formula; space group; functional; remark; result; experiment
PrY3S6; P2_1/m, #11; r2SCAN+rVV10; -; "lattice thermal conductivity κa at room temperature from r2SCAN BTE calculations 2.87 W/m-K; κph(300 K) parallel to b from the Peierls–Boltzmann equation at the r²SCAN level 5.32 W/m-K; lattice thermal conductivity κL in the c direction at room temperature from the phonon BTE with the r2SCAN functional 3.70 W/m-K; κ-weighted median phonon MFP (r2SCAN, BTE, 300 K) 39.6 nm; average lattice thermal conductivity κL at room temperature without isotope scattering (Boltzmann transport equation, r2SCAN) 3.98 W/m-K; four-phonon contribution to the total scattering rate of heat-carrying phonons at room temperature (BTE, r2SCAN) 3.7 %"; -
B2S2O9; C2, #5; r2SCAN+rVV10; -; "lattice thermal conductivity κa at room temperature from r2SCAN BTE calculations 16.70 W/m-K; κph(300 K) parallel to b from the Peierls–Boltzmann equation at the r²SCAN level 16.82 W/m-K; lattice thermal conductivity κL in the c direction at room temperature from the phonon BTE with the r2SCAN functional 2.80 W/m-K; κ-weighted median phonon MFP (r2SCAN, BTE, 300 K) 19.3 nm; average lattice thermal conductivity κL at room temperature without isotope scattering (Boltzmann transport equation, r2SCAN) 12.19 W/m-K; four-phonon contribution to the total scattering rate of heat-carrying phonons at room temperature (BTE, r2SCAN) 11.7 %"; -
In2GeS; I-42d, #122; DFT-r2SCAN; -; "lattice thermal conductivity κa at room temperature from r2SCAN BTE calculations 8.15 W/m-K; κph(300 K) parallel to b from the Peierls–Boltzmann equation at the r²SCAN level 8.15 W/m-K; lattice thermal conductivity κL in the c direction at room temperature from the phonon BTE with the r2SCAN functional 7.85 W/m-K; κ-weighted median phonon MFP (r2SCAN, BTE, 300 K) 120.6 nm; average lattice thermal conductivity κL at room temperature without isotope scattering (Boltzmann transport equation, r2SCAN) 8.15 W/m-K; four-phonon contribution to the total scattering rate of heat-carrying phonons at room temperature (BTE, r2SCAN) 19.7 %"; -
Y2MnFeO6; P21/c; DFT-r2SCAN; without scattering by electrons or spins; "lattice thermal conductivity κa at room temperature from r2SCAN BTE calculations 3.96 W/m-K; κph(300 K) parallel to b from the Peierls–Boltzmann equation at the r²SCAN level 3.62 W/m-K; lattice thermal conductivity κL in the c direction at room temperature from the phonon BTE with the r2SCAN functional 4.60 W/m-K; average lattice thermal conductivity κL at room temperature without isotope scattering (Boltzmann transport equation, r2SCAN) 4.08 W/m-K; lattice contribution to the thermal conductivity at room temperature, maximized over direction (Boltzmann equation, r2SCAN functional) 4.70 W/m-K"; -
trisodium vanadate; I-42m, #121; DFT-r2SCAN; -; "lattice thermal conductivity κa at room temperature from r2SCAN BTE calculations 5.25 W/m-K; κph(300 K) parallel to b from the Peierls–Boltzmann equation at the r²SCAN level 5.25 W/m-K; lattice thermal conductivity κL in the c direction at room temperature from the phonon BTE with the r2SCAN functional 4.88 W/m-K; κ-weighted median phonon MFP (r2SCAN, BTE, 300 K) 17.7 nm; average lattice thermal conductivity κL at room temperature without isotope scattering (Boltzmann transport equation, r2SCAN) 5.13 W/m-K; four-phonon contribution to the total scattering rate of heat-carrying phonons at room temperature (BTE, r2SCAN) 16.0 %"; -
pyrochlore lanthanum zirconium oxide; -; DFT-r2SCAN; -; "lattice thermal conductivity κa at room temperature from r2SCAN BTE calculations 2.34 W/m-K; κph(300 K) parallel to b from the Peierls–Boltzmann equation at the r²SCAN level 2.34 W/m-K; lattice thermal conductivity κL in the c direction at room temperature from the phonon BTE with the r2SCAN functional 2.34 W/m-K; κ-weighted median phonon MFP (r2SCAN, BTE, 300 K) 18.7 nm; average lattice thermal conductivity κL at room temperature without isotope scattering (Boltzmann transport equation, r2SCAN) 2.35 W/m-K; four-phonon contribution to the total scattering rate of heat-carrying phonons at room temperature (BTE, r2SCAN) 15.0 %"; thermal conductivity = 2.14 W/(m K) (polycrystal, 95.5% dense, 295 K, laser flash), thermal conductivity = 1.56 W/(m K) (pyrochlore)
ZnSnAsP; I2_12_12_1, #24; r2SCAN+rVV10; -; "lattice thermal conductivity κa at room temperature from r2SCAN BTE calculations 24.48 W/m-K; κph(300 K) parallel to b from the Peierls–Boltzmann equation at the r²SCAN level 25.81 W/m-K; lattice thermal conductivity κL in the c direction at room temperature from the phonon BTE with the r2SCAN functional 23.29 W/m-K; κ-weighted median phonon MFP (r2SCAN, BTE, 300 K) 713.8 nm; average lattice thermal conductivity κL at room temperature without isotope scattering (Boltzmann transport equation, r2SCAN) 25.38 W/m-K; four-phonon contribution to the total scattering rate of heat-carrying phonons at room temperature (BTE, r2SCAN) 11.7 %"; ZnSnAsP (alloy, I-42d): thermal conductivity = 2.3 W/(m K) (300 K, flash thermal diffusivity)
TiSi2O6; C2/c, #15; DFT-r2SCAN; -; "lattice thermal conductivity κa at room temperature from r2SCAN BTE calculations 8.87 W/m-K; κph(300 K) parallel to b from the Peierls–Boltzmann equation at the r²SCAN level 9.14 W/m-K; lattice thermal conductivity κL in the c direction at room temperature from the phonon BTE with the r2SCAN functional 13.74 W/m-K; κ-weighted median phonon MFP (r2SCAN, BTE, 300 K) 33.0 nm; average lattice thermal conductivity κL at room temperature without isotope scattering (Boltzmann transport equation, r2SCAN) 10.61 W/m-K; four-phonon contribution to the total scattering rate of heat-carrying phonons at room temperature (BTE, r2SCAN) 11.6 %"; -
LaCuSe2; P2_1/c, #14; DFT-r2SCAN; -; "lattice thermal conductivity κa at room temperature from r2SCAN BTE calculations 1.21 W/m-K; κph(300 K) parallel to b from the Peierls–Boltzmann equation at the r²SCAN level 1.42 W/m-K; lattice thermal conductivity κL in the c direction at room temperature from the phonon BTE with the r2SCAN functional 1.21 W/m-K; κ-weighted median phonon MFP (r2SCAN, BTE, 300 K) 23.2 nm; average lattice thermal conductivity κL at room temperature without isotope scattering (Boltzmann transport equation, r2SCAN) 1.28 W/m-K; four-phonon contribution to the total scattering rate of heat-carrying phonons at room temperature (BTE, r2SCAN) 16.0 %"; -
W5N6; P6_3/mcm, #193; DFT-r2SCAN; "without scattering by electrons; metallic, and in good metals electrons carry most of the heat; the lattice part leaves out scattering by electrons, so may be too high"; "lattice thermal conductivity κa at room temperature from r2SCAN BTE calculations 59.04 W/m-K; κph(300 K) parallel to b from the Peierls–Boltzmann equation at the r²SCAN level 59.04 W/m-K; lattice thermal conductivity κL in the c direction at room temperature from the phonon BTE with the r2SCAN functional 43.83 W/m-K; average lattice thermal conductivity κL at room temperature without isotope scattering (Boltzmann transport equation, r2SCAN) 67.82 W/m-K; lattice contribution to the thermal conductivity at room temperature, maximized over direction (Boltzmann equation, r2SCAN functional) 59.04 W/m-K"; -
Cr4SiS8; F-43m; DFT-r2SCAN; without scattering by spins; "lattice thermal conductivity κa at room temperature from r2SCAN BTE calculations 13.44 W/m-K; κph(300 K) parallel to b from the Peierls–Boltzmann equation at the r²SCAN level 13.44 W/m-K; lattice thermal conductivity κL in the c direction at room temperature from the phonon BTE with the r2SCAN functional 13.44 W/m-K; average lattice thermal conductivity κL at room temperature without isotope scattering (Boltzmann transport equation, r2SCAN) 13.54 W/m-K; lattice contribution to the thermal conductivity at room temperature, maximized over direction (Boltzmann equation, r2SCAN functional) 13.44 W/m-K"; -
CuCd3InS5; P1, #1; DFT-r2SCAN; -; "lattice thermal conductivity κa at room temperature from r2SCAN BTE calculations 6.67 W/m-K; κph(300 K) parallel to b from the Peierls–Boltzmann equation at the r²SCAN level 5.84 W/m-K; lattice thermal conductivity κL in the c direction at room temperature from the phonon BTE with the r2SCAN functional 5.84 W/m-K; κ-weighted median phonon MFP (r2SCAN, BTE, 300 K) 183.3 nm; average lattice thermal conductivity κL at room temperature without isotope scattering (Boltzmann transport equation, r2SCAN) 6.22 W/m-K; four-phonon contribution to the total scattering rate of heat-carrying phonons at room temperature (BTE, r2SCAN) 21.6 %"; -
CdBe2Se3; Fdd2; r2SCAN+rVV10; -; "lattice thermal conductivity κa at room temperature from r2SCAN BTE calculations 6.77 W/m-K; κph(300 K) parallel to b from the Peierls–Boltzmann equation at the r²SCAN level 6.58 W/m-K; lattice thermal conductivity κL in the c direction at room temperature from the phonon BTE with the r2SCAN functional 6.89 W/m-K; κ-weighted median phonon MFP (r2SCAN, BTE, 300 K) 221.4 nm; average lattice thermal conductivity κL at room temperature without isotope scattering (Boltzmann transport equation, r2SCAN) 6.94 W/m-K; four-phonon contribution to the total scattering rate of heat-carrying phonons at room temperature (BTE, r2SCAN) 9.1 %"; -
C-type erbium pyrosilicate; -; DFT-r2SCAN; -; "lattice thermal conductivity κa at room temperature from r2SCAN BTE calculations 10.74 W/m-K; κph(300 K) parallel to b from the Peierls–Boltzmann equation at the r²SCAN level 6.54 W/m-K; lattice thermal conductivity κL in the c direction at room temperature from the phonon BTE with the r2SCAN functional 8.40 W/m-K; κ-weighted median phonon MFP (r2SCAN, BTE, 300 K) 62.6 nm; average lattice thermal conductivity κL at room temperature without isotope scattering (Boltzmann transport equation, r2SCAN) 8.67 W/m-K; four-phonon contribution to the total scattering rate of heat-carrying phonons at room temperature (BTE, r2SCAN) 11.6 %"; thermal conductivity = 4.6 W/(m K) (polycrystal, 295 K, steady-state thermoreflectance)
CaBiO3; R3, #146; DFT-r2SCAN; -; "lattice thermal conductivity κa at room temperature from r2SCAN BTE calculations 3.81 W/m-K; κph(300 K) parallel to b from the Peierls–Boltzmann equation at the r²SCAN level 3.81 W/m-K; lattice thermal conductivity κL in the c direction at room temperature from the phonon BTE with the r2SCAN functional 3.30 W/m-K; κ-weighted median phonon MFP (r2SCAN, BTE, 300 K) 53.7 nm; average lattice thermal conductivity κL at room temperature without isotope scattering (Boltzmann transport equation, r2SCAN) 3.64 W/m-K; four-phonon contribution to the total scattering rate of heat-carrying phonons at room temperature (BTE, r2SCAN) 6.9 %"; -
La3AlO6; Cmc2_1, #36; DFT-r2SCAN; -; "lattice thermal conductivity κa at room temperature from r2SCAN BTE calculations 2.85 W/m-K; κph(300 K) parallel to b from the Peierls–Boltzmann equation at the r²SCAN level 2.26 W/m-K; lattice thermal conductivity κL in the c direction at room temperature from the phonon BTE with the r2SCAN functional 4.16 W/m-K; κ-weighted median phonon MFP (r2SCAN, BTE, 300 K) 37.2 nm; average lattice thermal conductivity κL at room temperature without isotope scattering (Boltzmann transport equation, r2SCAN) 3.09 W/m-K; four-phonon contribution to the total scattering rate of heat-carrying phonons at room temperature (BTE, r2SCAN) 7.4 %"; -
Th6PdC4; Cmcm; DFT-r2SCAN; "without scattering by electrons; metallic, and in good metals electrons carry most of the heat; the lattice part leaves out scattering by electrons, so may be too high"; "lattice thermal conductivity κa at room temperature from r2SCAN BTE calculations 5.20 W/m-K; κph(300 K) parallel to b from the Peierls–Boltzmann equation at the r²SCAN level 2.77 W/m-K; lattice thermal conductivity κL in the c direction at room temperature from the phonon BTE with the r2SCAN functional 2.19 W/m-K; average lattice thermal conductivity κL at room temperature without isotope scattering (Boltzmann transport equation, r2SCAN) 3.41 W/m-K; lattice contribution to the thermal conductivity at room temperature, maximized over direction (Boltzmann equation, r2SCAN functional) 5.20 W/m-K"; -
ZnIn2TeS3; P2/m; r2SCAN+rVV10; -; "lattice thermal conductivity κa at room temperature from r2SCAN BTE calculations 5.17 W/m-K; κph(300 K) parallel to b from the Peierls–Boltzmann equation at the r²SCAN level 6.16 W/m-K; lattice thermal conductivity κL in the c direction at room temperature from the phonon BTE with the r2SCAN functional 1.56 W/m-K; κ-weighted median phonon MFP (r2SCAN, BTE, 300 K) 69.9 nm; average lattice thermal conductivity κL at room temperature without isotope scattering (Boltzmann transport equation, r2SCAN) 4.21 W/m-K; four-phonon contribution to the total scattering rate of heat-carrying phonons at room temperature (BTE, r2SCAN) 9.1 %"; -
GdBiTe; P4/nmm; DFT-r2SCAN; "without scattering by electrons or spins; metallic, and in good metals electrons carry most of the heat; the lattice part leaves out scattering by electrons, so may be too high"; "lattice thermal conductivity κa at room temperature from r2SCAN BTE calculations 5.48 W/m-K; κph(300 K) parallel to b from the Peierls–Boltzmann equation at the r²SCAN level 5.48 W/m-K; lattice thermal conductivity κL in the c direction at room temperature from the phonon BTE with the r2SCAN functional 1.56 W/m-K; average lattice thermal conductivity κL at room temperature without isotope scattering (Boltzmann transport equation, r2SCAN) 4.21 W/m-K; lattice contribution to the thermal conductivity at room temperature, maximized over direction (Boltzmann equation, r2SCAN functional) 5.48 W/m-K"; -
Ga4Bi3As; P-43m; r2SCAN+rVV10; "without scattering by electrons; metallic, and in good metals electrons carry most of the heat; the lattice part leaves out scattering by electrons, so may be too high"; "lattice thermal conductivity κa at room temperature from r2SCAN BTE calculations 9.40 W/m-K; κph(300 K) parallel to b from the Peierls–Boltzmann equation at the r²SCAN level 9.40 W/m-K; lattice thermal conductivity κL in the c direction at room temperature from the phonon BTE with the r2SCAN functional 9.40 W/m-K; average lattice thermal conductivity κL at room temperature without isotope scattering (Boltzmann transport equation, r2SCAN) 9.45 W/m-K; lattice contribution to the thermal conductivity at room temperature, maximized over direction (Boltzmann equation, r2SCAN functional) 9.40 W/m-K"; -
MgHgSi2P4; I-4, #82; DFT-r2SCAN; -; "lattice thermal conductivity κa at room temperature from r2SCAN BTE calculations 7.28 W/m-K; κph(300 K) parallel to b from the Peierls–Boltzmann equation at the r²SCAN level 7.28 W/m-K; lattice thermal conductivity κL in the c direction at room temperature from the phonon BTE with the r2SCAN functional 7.10 W/m-K; κ-weighted median phonon MFP (r2SCAN, BTE, 300 K) 182.9 nm; average lattice thermal conductivity κL at room temperature without isotope scattering (Boltzmann transport equation, r2SCAN) 7.32 W/m-K; four-phonon contribution to the total scattering rate of heat-carrying phonons at room temperature (BTE, r2SCAN) 15.2 %"; -
Cu2S; P43212; DFT-r2SCAN; -; "lattice thermal conductivity κa at room temperature from r2SCAN BTE calculations 1.19 W/m-K; κph(300 K) parallel to b from the Peierls–Boltzmann equation at the r²SCAN level 1.19 W/m-K; lattice thermal conductivity κL in the c direction at room temperature from the phonon BTE with the r2SCAN functional 0.89 W/m-K; κ-weighted median phonon MFP (r2SCAN, BTE, 300 K) 12.3 nm; average lattice thermal conductivity κL at room temperature without isotope scattering (Boltzmann transport equation, r2SCAN) 1.10 W/m-K; four-phonon contribution to the total scattering rate of heat-carrying phonons at room temperature (BTE, r2SCAN) 16.8 %"; Cu2S (phase not stated): thermal conductivity = 0.00418 W/(cm K) (293.2 K)
Hg2GeSe4; I-4, #82; r2SCAN+rVV10; -; "lattice thermal conductivity κa at room temperature from r2SCAN BTE calculations 1.20 W/m-K; κph(300 K) parallel to b from the Peierls–Boltzmann equation at the r²SCAN level 1.20 W/m-K; lattice thermal conductivity κL in the c direction at room temperature from the phonon BTE with the r2SCAN functional 0.89 W/m-K; κ-weighted median phonon MFP (r2SCAN, BTE, 300 K) 65.3 nm; average lattice thermal conductivity κL at room temperature without isotope scattering (Boltzmann transport equation, r2SCAN) 1.11 W/m-K; four-phonon contribution to the total scattering rate of heat-carrying phonons at room temperature (BTE, r2SCAN) 17.9 %"; -
Sc2SeS2; Immm, #71; DFT-r2SCAN; -; "lattice thermal conductivity κa at room temperature from r2SCAN BTE calculations 12.89 W/m-K; κph(300 K) parallel to b from the Peierls–Boltzmann equation at the r²SCAN level 9.84 W/m-K; lattice thermal conductivity κL in the c direction at room temperature from the phonon BTE with the r2SCAN functional 7.62 W/m-K; κ-weighted median phonon MFP (r2SCAN, BTE, 300 K) 37.7 nm; average lattice thermal conductivity κL at room temperature without isotope scattering (Boltzmann transport equation, r2SCAN) 10.28 W/m-K; four-phonon contribution to the total scattering rate of heat-carrying phonons at room temperature (BTE, r2SCAN) 12.7 %"; -